Simulation summary

Al4 Cu1 Ir2 Ru1 in P4mm
functional: HISS
density of states within about 0.2 eV of the Fermi level: 0.155 states/eV per atom

Ge1 Ti1 in Immm
functional: DFT (PBEsol)
density of states within about 0.2 eV of the Fermi level: 0.795 states/eV per atom

Al1 Mo5 in Cmmm
functional: r2SCAN+SOC
density of states within about 0.2 eV of the Fermi level: 0.898 states/eV per atom

Co1 Ni3 in I4/mmm
functional: PBEsol+SOC
density of states within about 0.2 eV of the Fermi level: 1.308 states/eV per atom
largest spin moment on one atom: 1.708 μB
largest orbital moment on one atom, in size: 0.081 μB
expt.: Co1 Ni3 (alloy, Fm-3m): ordered moment = 1.9 μB (for Co, neutron diffuse scattering)

L12 Fe3Ge, +1.6% equibiaxial strain in (001), other strain components zero
functional: LDA+SOC
density of states within about 0.2 eV of the Fermi level: 0.985 states/eV per atom
largest spin moment on one atom: 2.165 μB
largest orbital moment on one atom, in size: 0.069 μB
expt.: unstrained Fe3Ge (Pm-3m): ordered moment = 2.2 μB (for Fe, magnetization and Mossbauer spectroscopy)

γ'-MoC, 4 GPa
functional: r2SCAN+SOC
density of states within about 0.2 eV of the Fermi level: 0.328 states/eV per atom

Al2 Cu1 Hf2 Pd1 in C2/m
functional: HISS
density of states within about 0.2 eV of the Fermi level: 0.665 states/eV per atom

La2 Mg1 Y1 in P4mm
functional: SCAN
density of states within about 0.2 eV of the Fermi level: 1.240 states/eV per atom
mean Fermi velocity: 2.937 10⁵ m/s

Ba1 Cu3 O5 Sr1 in Amm2
functional: r2SCAN meta-GGA
density of states within about 0.2 eV of the Fermi level: 0.321 states/eV per atom

Mo6 Ta2 Ti1 Zr1 in Amm2
functional: DFT (PBEsol)
density of states within about 0.2 eV of the Fermi level: 0.838 states/eV per atom

Ir1 Pd1 in P4/mmm
functional: N12
density of states within about 0.2 eV of the Fermi level: 1.254 states/eV per atom
mean Fermi velocity: 3.950 10⁵ m/s
shear modulus (Hill average): 118.8 GPa
Young's modulus (Hill average): 310.6 GPa
elastic constant C11: 440.7 GPa
elastic constant C12: 165.1 GPa

Al1 Ba1 In1 Pd1 in R3m, constrained to the BaPdZnIn lattice
functional: r2SCAN meta-GGA
density of states within about 0.2 eV of the Fermi level: 0.707 states/eV per atom
mean Fermi velocity: 4.054 10⁵ m/s

Hf1 N4 Ti1 V2 in P3m1
functional: BEEF-vdW
density of states within about 0.2 eV of the Fermi level: 0.600 states/eV per atom

Cu1 Ga1 Mg1 Rh1 in F-43m, constrained to the MgRhPdGa lattice
functional: r2SCAN+SOC
density of states within about 0.2 eV of the Fermi level: 0.433 states/eV per atom
mean Fermi velocity: 7.395 10⁵ m/s

Al1 Cu1 Rh2 in P4/mmm, constrained to the Ni2CuAl lattice
functional: TM
density of states within about 0.2 eV of the Fermi level: 0.970 states/eV per atom
mean Fermi velocity: 3.430 10⁵ m/s

Hf1 N2 Ti1 Zr2 in Amm2
functional: HSE06 hybrid DFT
density of states within about 0.2 eV of the Fermi level: 0.381 states/eV per atom

Z phase (NbCrN), under uniaxial strain of -1% in the [001] direction
functional: DFT-LDA
density of states within about 0.2 eV of the Fermi level: 0.380 states/eV per atom
energy relative to the unstrained cell: 1.950 meV/atom
uniaxial stress, positive in tension: -5.482 GPa

As1 Ca2 Cu2 Sb1 in P-6m2, biaxial ε∥ = +2.4%, (10-10) plane
functional: DFT (PBEsol)
density of states within about 0.2 eV of the Fermi level: 0.192 states/eV per atom
energy relative to the unstrained cell: 8.686 meV/atom
mean in-plane stress, positive in tension: 2.659 GPa

Co4 Mg1 Y1 in F-43m
functional: mBEEF
density of states within about 0.2 eV of the Fermi level: 1.024 states/eV per atom
spin polarisation near the Fermi level: -75.01 %
largest spin moment on one atom: 1.473 μB
expt.: ordered moment = 1 μB (for Co, spontaneous magnetization per Co atom)

zinc-blende SnGe, -2.25% equibiaxial strain in (110), other strain components zero
functional: DFT-LDA
density of states within about 0.2 eV of the Fermi level: 0.031 states/eV per atom
energy relative to the unstrained cell: 12.91 meV/atom
mean in-plane stress, positive in tension: -3.466 GPa

Si5 Sr3 in P-62m
functional: r2SCAN meta-GGA
density of states within about 0.2 eV of the Fermi level: 0.333 states/eV per atom

Ag1 Cu1 in P4/nmm
functional: DFT (PBEsol)
density of states within about 0.2 eV of the Fermi level: 0.279 states/eV per atom
Drude plasma energy (mean over directions): 8.497 eV
Drude plasma energy (in the basal plane): 8.716 eV
Drude plasma energy (along c): 8.040 eV
resistivity times mean free path, ρλ (mean over directions): 8.090 10⁻¹⁶ Ω m²
resistivity times mean free path, ρλ (in the basal plane): 7.568 10⁻¹⁶ Ω m²

Cu1 Ni1 Pt1 Sc1 in Pmmm
functional: DFT (PBEsol)
density of states within about 0.2 eV of the Fermi level: 0.239 states/eV per atom
mean Fermi velocity: 3.706 10⁵ m/s
shear modulus (Hill average): 72.76 GPa
Young's modulus (Hill average): 191.5 GPa
Drude plasma energy (mean over directions): 2.980 eV
resistivity times mean free path, ρλ (mean over directions): 28.45 10⁻¹⁶ Ω m²

Hf1 Rh4 Ta3 in Cm, biaxial ε∥ = +1.6%, (001) plane
functional: r2SCAN meta-GGA
density of states within about 0.2 eV of the Fermi level: 0.789 states/eV per atom